Task: estimate the PBEsol result for Ti6Co5Ni (#71).
Answer: mean atomic volume 13 A^3/atom

Q: What does SevenNet-l3i5 (machine-learned potential) give for LaZrN2 (#166)?
A: The mean atomic volume is 15 A^3/atom.

Q: What does MACE-MPA-0 (machine-learned potential) give for Pb3Sn2SSe4 (#160) (-3% isotropic strain within the (0001) plane)?
A: The mean atomic volume is 28 A^3/atom.

Task: estimate the SevenNet-0 (machine-learned potential) result for TaPt3 (#221) (+2% isotropic strain within the (110) plane).
Answer: mean atomic volume 16 A^3/atom
Measurements on unstrained TaPt3 (Pmmn) find a volume of 15.39 Å³/atom (diffraction).